At the GGA-PBEsol level, α-Al2O3 in R-3c shows a volume per atom of 9 Å^3/atom. Measurements on it find a volume of 8.50 Å³/atom (diffraction). According to PET-OMat-S+D3(BJ) (machine-learned potential), palladium thiophosphate in No. 164 (-1% biaxial strain in the (0001) plane) has a strain energy of 0.419 meV/atom and an average in-plane stress (σxx + σyy)/2 (tensile > 0) of -0.325 GPa. At the GGA-PBEsol level, YSc2InN4 in P2/m (+4.5% shear strain between [100] and [010]) shows a lowest optical-branch frequency at the BZ center (negative for an imaginary mode) of 110.2 1/cm. According to GGA-PBE, CoNiCu2 in No. 156 (-2.4% biaxial strain in the (0001) plane, other dimensions held) has a net spin moment of 0.4 μ_B/atom. At the GGA-PBEsol level, Sr2MgReS6 in No. 225 (started as I4/mmm) shows a volume per atom of 21 Å^3/atom. At the GGA-PBE level, Zr2CN in No. 123 (-1.5% biaxial strain in the (100) plane) shows a DOS within ~0.2 eV of EF of 0.249 states/eV per atom, an average vF of 8.100 10⁵ m/s, a strain energy of 9.521 meV/atom and an average in-plane stress (σxx + σyy)/2 (tensile > 0) of -8.081 GPa. According to GGA-PBE, Mn3FeSi4 in R3 (-1% uniaxial strain along [0001]) has a length of lattice vector a of 6.385 Å, a length of lattice vector c of 7.689 Å, a D_calc of 6.112 g/cm^3, a nearest-neighbor distance averaged over all atoms of 2.273 Å, a shortest Fe–X distance (X in the first shell) of 2.246 Å and a longest Fe–neighbour distance in the first coordination sphere of 2.765 Å. According to SevenNet-0 (machine-learned potential), ordered In0.5Ga0.5SnO3 in No. 146 has a bulk modulus K of 140 GPa. According to r²SCAN, TaNbW5Mo in R3m (-0.8% biaxial strain in the (0001) plane) has a volume per atom of 16 Å^3/atom. At the GGA-PBEsol level, ordered W0.5Mo0.5O3 in No. 123 shows an E_f of -2.1 eV atom⁻¹. At the PET-MAD-S 1.6 (machine-learned potential) level, NaAgCl2 in No. 156 shows an E_f of -1.4 eV atom⁻¹. According to GFN1-xTB (tight binding), ordered W0.25Mo0.75S1.25Se0.75 in No. 8 (+2.4% biaxial strain in the (100) plane, other dimensions held) has a reciprocal of the direction-averaged inverse hole effective mass of 1.304 mₑ. At the GGA-PBE level, MnZnO2 in No. 156 (remark: doubtful: it includes the strain energy of another functional's geometry) shows an E_f of -1.4 eV atom⁻¹. At the LDA level, MnCoAs4 in No. 10 (remark: doubtful: it includes the strain energy of another functional's geometry) shows an E_f of -0.3 eV atom⁻¹. According to GGA-PBEsol, sodium hexafluorobismuthate in No. 148 (remark: without LO-TO splitting) has an ω_max(Γ) of 543 1/cm. At the GGA-PBE level, Li8Ca3Co4 in No. 225 shows a length of lattice vector a of 13.01 Å. According to GGA-PBEsol, nickel antimonide in No. 225 has a volume per atom of 17 Å^3/atom. Measurements on NiSb (P63/mmc) find a volume of 17.22 Å³/atom (diffraction). According to r2SCAN+rVV10, ordered ZnS0.5Se0.5 in No. 115 has a theoretical direct gap Eg,dir of 1.975 eV. At the PBE+D3(BJ) level, MoSSe in No. 187 (+4.5% shear strain between [11-20] and [1-100]) shows a nearest-neighbor distance averaged over all atoms of 2.447 Å, a shortest Se–X distance (X in the first shell) of 2.499 Å and a longest Se–neighbour distance in the first coordination sphere of 2.529 Å. According to GGA-PBE, SnTiSi2O8 in Pmmm (on the lattice of SnGeSi2O8) has an orientationally averaged electronic relative permittivity εr,∞ of 4.771. At the GGA-PBEsol level, ordered In0.25Ga0.5Al0.25Sb in No. 25 (-0.75% biaxial strain in the (100) plane) shows a theoretical direct gap Eg,dir of 0.169 eV. At the LDA level, NbW4GeSi9 in No. 107 shows a DOS within ~0.4 eV of EF of 0.209 states/eV per atom. At the r2SCAN+D3(BJ) level, HfTaSi2O8 in No. 12 (-2.25% biaxial strain in the (100) plane) shows a volume per atom of 12 Å^3/atom. At the GGA-PBE level, a 2D sheet of GeGaSbTe4 (remark: doubtful) shows a work function of 4.5 eV.